{"formula": "TaNbN2", "sg": "P-6m2", "xc": "DFT-PBEsol", "cell volume per atom [Å^3/atom]": 11}
{"formula": "Hg5STe4", "sg": "Imm2, No. 44", "xc": "DFT (LDA)", "cell volume per atom [Å^3/atom]": 32}
{"formula": "sodium lanthanum titanate", "sg": "I-42m, No. 121", "xc": "PET-MAD-S 1.6 (machine-learned potential)", "cell volume per atom [Å^3/atom]": 11}
{"formula": "wurtzite gallium nitride", "sg": "P63mc, No. 186", "expt.": "volume 11.52 Å³/atom (diffraction)", "xc": "PET-OMat-S (machine-learned potential)", "cell volume per atom [Å^3/atom]": 12}
{"formula": "silver", "sg": "R-3m, No. 166", "expt.": "Ag (Fm-3m): volume 17.06 Å³/atom (diffraction)", "xc": "DFT-PBEsol", "cell volume per atom [Å^3/atom]": 17}
{"formula": "karrooite (magnesium dititanate)", "sg": "Cmcm, No. 63", "expt.": "volume 11.37 Å³/atom (diffraction)", "xc": "PET-OMAD-S (machine-learned potential)", "cell volume per atom [Å^3/atom]": 11}
{"formula": "PbSi3C4", "sg": "P-43m", "xc": "PET-MAD-S 1.6 (machine-learned potential)", "cell volume per atom [Å^3/atom]": 12}
{"formula": "Sb3GaSe2Te4", "sg": "Cm", "xc": "PBE+D3(BJ)", "cell volume per atom [Å^3/atom]": 28}
{"formula": "zirconium(IV) nitride", "sg": "I-43d, No. 220", "xc": "DFT-PBEsol", "cell volume per atom [Å^3/atom]": 16}
{"formula": "hafnium titanate", "sg": "P21/m, No. 11", "xc": "DFT-PBEsol", "cell volume per atom [Å^3/atom]": 18}
{"formula": "MgAgAs-type ErNiSb", "expt.": "volume 20.55 Å³/atom (diffraction)", "xc": "DFT-PBEsol", "cell volume per atom [Å^3/atom]": 20}
{"formula": "Sc2GaAlN4", "sg": "P3m1, No. 156", "xc": "DFT-PBEsol", "cell volume per atom [Å^3/atom]": 13}
{"formula": "GePb3C3Sn", "sg": "Pmm2", "xc": "DFT-r2SCAN", "cell volume per atom [Å^3/atom]": 21}
{"formula": "HfTi3", "sg": "P63/mmc, No. 194", "xc": "PET-OMat-S (machine-learned potential)", "cell volume per atom [Å^3/atom]": 19}
{"formula": "Sn2Ge3CSi4", "sg": "Cm, No. 8", "xc": "DFT-PBEsol", "cell volume per atom [Å^3/atom]": 21}
{"formula": "ZrMoTi6S16", "sg": "Immm, No. 71", "xc": "GFN1-xTB (tight binding)", "remark": "doubtful: it relaxed to a cell whose proportions differ from the given one's by over 8%", "cell volume per atom [Å^3/atom]": 19}
{"formula": "silicon", "sg": "C2/m, No. 12", "expt.": "Si (Fd-3m): volume 20.02 Å³/atom (diffraction)", "xc": "GFN1-xTB (tight binding)", "cell volume per atom [Å^3/atom]": 23}
{"formula": "Cd4SeS3", "sg": "P-43m", "xc": "PET-MAD-S 1.6 (machine-learned potential)", "cell volume per atom [Å^3/atom]": 26}
{"formula": "Na10In2Se7S", "sg": "Pm, No. 6", "xc": "MACE-MPA-0 (machine-learned potential)", "cell volume per atom [Å^3/atom]": 27}
{"formula": "BiSbTe3", "sg": "P21/m, No. 11", "xc": "PBE+D3(BJ)", "cell volume per atom [Å^3/atom]": 33}
{"formula": "Fe2Co3Ga", "sg": "P4/mmm, No. 123", "xc": "DFT-PBEsol", "cell volume per atom [Å^3/atom]": 11}
{"formula": "HfZrW2N4O4", "sg": "P1, No. 1", "xc": "DFT-PBEsol", "cell volume per atom [Å^3/atom]": 11}
{"formula": "Pb2TeS", "sg": "P4/mmm, No. 123", "xc": "DFT-PBE", "cell volume per atom [Å^3/atom]": 32}
{"formula": "GeSe2", "sg": "Ibam", "xc": "PBE+D3(BJ)", "cell volume per atom [Å^3/atom]": 28}
{"formula": "PbFCl-type zirconium oxysulfide", "expt.": "ZrOS (P213): volume 15.40 Å³/atom (diffraction)", "xc": "r2SCAN+D3(BJ)-ATM", "cell volume per atom [Å^3/atom]": 14}
{"formula": "HfZrS2Se2", "sg": "Cm, No. 8", "xc": "r2SCAN+D3(BJ)", "cell volume per atom [Å^3/atom]": 24}
{"formula": "Ti2SiGe", "sg": "C2/m, No. 12", "xc": "DFT-r2SCAN", "cell volume per atom [Å^3/atom]": 15}
{"formula": "GaAlO3", "sg": "R32", "xc": "DFT-PBE", "cell volume per atom [Å^3/atom]": 9}
{"formula": "Na2Sn5Bi", "sg": "I4/mmm, No. 139", "xc": "MACE-MPA-0 (machine-learned potential)", "cell volume per atom [Å^3/atom]": 27}
{"formula": "BeZnSe2", "sg": "I-42d", "xc": "PET-MAD-S 1.6 (machine-learned potential)", "cell volume per atom [Å^3/atom]": 20}
{"formula": "CdMgZn2Te4", "sg": "Pm, No. 6", "xc": "DFT (LDA)", "cell volume per atom [Å^3/atom]": 30}
{"formula": "WReS4", "sg": "Cm, No. 8", "xc": "PBE+D3(BJ)", "cell volume per atom [Å^3/atom]": 17}